At the PBEsol level, a SnTi2(11-20) slab [#194] (4.7 Å film) shows a DOS within ~0.2 eV of EF of 1.317 states/eV per atom.
According to EAM (force field), L12 PtPd3 has a mixing enthalpy (reference states: Pt and Pd, both in space group Fm-3m) of 21.34 meV per atom.
According to PBEsol, Ga2IrLi [#139] (under +1.5% of biaxial strain in the (001) plane) has a cell length a of 4.330 angstrom and a lattice constant c of 5.894 angstrom.
According to PBEsol, an anti-NiAs-type niobium nitride(11-20) slab (4.4 Å film) has an electron work function of 4.05 eV. Measurements on NbN (phase not stated) find a work function of 3.92 eV.
According to revPBE+D3(BJ), B3 aluminum arsenide has a volume per atom of 22.1 Å^3/atom. When it is measured, the volume is 22.67 Å³/atom (diffraction).
At the PBEsol level, NaCl-type yttrium antimonide shows a cell length a of 6.114 angstrom, a theoretical density of 6.122 g/cm³, an average distance from each atom to its closest neighbor of 3.057 angstrom and a minimum interatomic distance of 3.057 angstrom. When YSb (Fm-3m) is measured, a = 6.165 Å (NaCl type) and the density is 5.97 g/cm³ (298 K).
At the PBEsol level, Ni substituting for Co in Co2Cu [P-3m1] (1 in 18) shows an energy of substitution of -0.02 eV.
At the PW91 level, Si substituting for P in AlBP2 [P-4m2] (1 in 16) (remark: doubtful) shows a M_tot per cell of 0.342 μB and a largest single-site spin moment (m_max) of 0.097 μB.